Computed values

* YAsV2O8 in #119: HSE06 computed minimum direct band gap 4.213 eV, reciprocal of the direction-averaged inverse hole effective mass 1.453 mₑ
* ordered In0.75Al0.25P in #6: LDA computed minimum direct band gap 0.902 eV; vs experiment: In0.75Al0.25P (alloy, P63mc): band gap 2.05 eV (nanostructure, 300 K, cathodoluminescence)
* Mg2Zn3Se4Te in R3m, -3.6% uniaxial strain along [1-100]: HSE06 computed minimum direct band gap 1.319 eV, elastic strain energy 6.475 meV per atom, uniaxial stress (+ tensile, − compressive) -2.181 GPa
* W2SnS3Se3 in Cm, +1.6% biaxial strain in the (001) plane, other dimensions held: r2SCAN50 computed minimum direct band gap 2.517 eV
* SiGe in Pmma: HSE06 computed minimum direct band gap 1.193 eV
* Ca2C3 in #12: MS-B86bl computed minimum direct band gap 1.470 eV
* CdHOBr in P63mc, +3% biaxial strain in the (0001) plane: HSE06 computed minimum direct band gap 2.928 eV
* Si3GeSn2 in #119, under biaxial strain of +3% in the (001) plane: r2SCANh computed minimum direct band gap 0.426 eV
* chalcopyrite magnesium silicon arsenide in #122, P = 2 GPa: HSE06 computed minimum direct band gap 1.722 eV; vs experiment: MgSiAs2 (I-42d) at ambient pressure: band gap 1.83 eV
* B2NP in #115, P = 2 GPa: HSE06 computed minimum direct band gap 1.419 eV
* Zn2Cd3SSe4 in Imm2, -0.75% biaxial strain in the (001) plane: SCAN computed minimum direct band gap 1.216 eV
* NaAg3SiSe4 in P-43m: r2SCAN computed minimum direct band gap 1.029 eV
* K2Te (dipotassium telluride) in #129: GLLB-SC computed minimum direct band gap 4.595 eV
* ordered Cs0.5Rb0.5LiTe in #99: HSE06 computed minimum direct band gap 3.049 eV, reciprocal of the direction-averaged inverse hole effective mass 0.749 mₑ
* YSbO3 in R3m: HSE06 computed minimum direct band gap 4.891 eV
* Ba2SSe in R-3m, on the lattice of Pb2SSe: revPBE0 computed minimum direct band gap 3.272 eV